DFT results

When Co2Ag intermetallic [P-3m1, no. 164] is calculated with PET-OMat-S (machine-learned potential), the atomic volume is 13.3 Å^3/atom. We ran MACE-MPA-0 (machine-learned potential) on neodymium manganese silicide (NdMn2Si2) [I4/mmm, no. 139] (+2.25% strain along the [110] axis, no transverse cell relaxation) and found that its energy relative to the unstrained structure is 4.920 meV/atom and its uniaxial stress (tension positive) is 4.087 GPa. When Mo2Sn2S7Se [Pm, no. 6] is calculated with SevenNet-l3i5 (machine-learned potential) (remark: doubtful: it includes the strain energy of another functional's geometry), the formation enthalpy is -0.29 eV per atom. When GeTaP2Cl [Ima2, no. 46] is calculated with PET-OMAD-S (machine-learned potential), the atomic volume is 21.0 Å^3/atom. When InZnH3 [Pm-3m] is calculated with r2SCAN meta-GGA (remark: doubtful: the cell is unstable against strain in DFT), the C11 is 34.88 GPa, the C12 is 63.39 GPa and the C44 is 36.15 GPa. We ran DFT-LDA on SiCO4 [Cmmm, no. 65] (at 15 gigapascals) and found that its atomic volume is 6.5 Å^3/atom. When hafnium niobium tungsten carbide (HfNb3WC5) [R3m, no. 160] (biaxially strained by -1% in the (0001) plane) is calculated with GGA-PBEsol, the cell length a is 3.122 Å, the c-axis lattice parameter is 38.80 Å, the crystal density is 10.67 g/cm³, the ⟨dNN⟩ is 2.205 Å, the smallest first-neighbour distance of carbon is 2.163 Å and the longest C–X distance (X = first-shell neighbor) is 2.267 Å. When SnGeSi4O12 [C2] is calculated with HSE06@PBE, the calculated electronic band gap is 5.52 eV. We ran PET-OMAD-S (machine-learned potential) on hafnium tungsten silicide (HfW3Si8) [Cmmm, no. 65] and found that its lowest zone-centre optic mode frequency (negative when imaginary) is 105.8 1/cm. We ran rev-vdW-DF2 on MoTaSe2Te2 [P-6m2, no. 187] (biaxially strained by +1.2% in the (0001) plane) and found that its cell length a is 3.504 Å, its c-axis lattice parameter is 13.46 Å, its crystal density is 8.010 g/cm³, its ⟨dNN⟩ is 2.684 Å, its smallest first-neighbour distance of tantalum is 2.781 Å and its longest Ta–X distance (X = first-shell neighbor) is 2.781 Å. When L12 Cu3Au (uniaxially strained by +2% along [001]) is calculated with EAM (force field), the energy relative to the unstrained structure is 1.495 meV/atom and the uniaxial stress (tension positive) is 1.885 GPa. When lead silicide (PbSi2) [P3m1, no. 156] is calculated with DFT-LDA, the bulk modulus B0 is 65 GPa. We ran PBE+D3(BJ) on BiVC2 [P63mc] (-1.2% biaxial strain in the (0001) plane) (remark: doubtful: the gap is so narrow that the bands may be crossed or inverted) and found that its calculated electronic band gap is 0.11 eV. We ran GGA-PBE on potassium nickel fluoride (K2NiF6) [Fm-3m, no. 225] and found that its bulk modulus B0 is 20 GPa. When calcium lead oxide (CaPbO3) [I4/mcm, no. 140] is calculated with WC (remark: doubtful: the gap is so narrow that the bands may be inverted), the orientationally averaged effective hole mass (harmonic average) is 1.033 mₑ. We ran rev-vdW-DF2 on L12 Rh3Hf and found that its atomic volume is 15.2 Å^3/atom. Experimentally, Rh3Hf (Pm-3m) has a volume of 14.96 Å³/atom (diffraction). When B1 MgS is calculated with r2SCAN meta-GGA, the εs is 14.5. Experimentally, it has a static permittivity of 11 (rock salt). We ran r2SCAN meta-GGA on lanthanum aluminum silicide (LaAlSi) [I4_1md, no. 109] (biaxially strained by +2% in the (001) plane) and found that its energy relative to the unstrained structure is 8.504 meV/atom and its avg. in-plane stress (+ = tension) is 2.979 GPa. We ran optB88-vdW on 2H-WSe2 [P63/mmc] (-2.4% uniaxial strain along [0001]) and found that its lowest zone-centre optic mode frequency (negative when imaginary) is 25.79 1/cm. When ordered Ge2.5Si0.5N4 [Pm, no. 6] (uniaxially strained by -0.5% along [010]) is calculated with MACE-MPA-0 (machine-learned potential), the atomic volume is 12.3 Å^3/atom. When Al2Ga4SbPAs4 [C2, no. 5] (biaxially strained by -1% in the (001) plane) is calculated with HSE06@PBE, the calculated electronic band gap is 1.31 eV. When Zn6S5Te [P3m1] is calculated with GGA-PBE, the formation enthalpy is -0.77 eV per atom. We ran GGA-PBEsol on MnSe [P63/mmc] (+1% uniaxial strain along [0001], other dimensions held) and found that its largest local magnetic moment (spin contribution) is 3.877 Bohr magnetons, its energy relative to the unstrained structure is 0.567 meV/atom and its uniaxial stress (tension positive) is 1.213 GPa. When silver copper iodide (Ag3CuI4) [P-43m, no. 215] (biaxially strained by +0.8% in the (110) plane) is calculated with GFN1-xTB (tight binding), the orientationally averaged effective hole mass (harmonic average) is 0.728 mₑ, the energy relative to the unstrained structure is 0.720 meV/atom and the avg. in-plane stress (+ = tension) is 0.429 GPa. When GdPdPb2 intermetallic [Cmcm, no. 63] is calculated with PBE+U, the formation enthalpy is -0.39 eV per atom. When Sb2Se3 [Pnma, no. 62] (biaxially strained by -2% in the (100) plane) is calculated with DFT-LDA, the energy relative to the unstrained structure is 5.414 meV/atom and the avg. in-plane stress (+ = tension) is -1.655 GPa. When theta-Al2O3 [C2/m, no. 12] (biaxially strained by -3% in the (001) plane) is calculated with r2SCAN meta-GGA, the atomic volume is 9.0 Å^3/atom. Measurements on unstrained Al2O3 (C2/m) find a volume of 9.37 Å³/atom (diffraction). We ran PBE+D3(BJ) on molybdenum rhenium sulfide (Mo3ReS8) [Imm2, no. 44] (+2.4% strain along the [100] axis, no transverse cell relaxation) and found that its energy relative to the unstrained structure is 4.896 meV/atom and its uniaxial stress (tension positive) is 3.738 GPa. When hexagonal perovskite MgCsCl3 (biaxially strained by -2.4% in the (0001) plane) is calculated with SevenNet-l3i5 (machine-learned potential), the atomic volume is 28.7 Å^3/atom. When tin carbide (SnC) [R3m, no. 160] is calculated with GGA-PBEsol, the atomic volume is 15.9 Å^3/atom. When Mo2W2Se7Te [Pm, no. 6] is calculated with PBE+D3(BJ), the atomic volume is 20.4 Å^3/atom. We ran GGA-PBE on WTa5C2N4 [Cm, no. 8] and found that its average of the 3 shortest interatomic distances from the W site is 2.018 Å.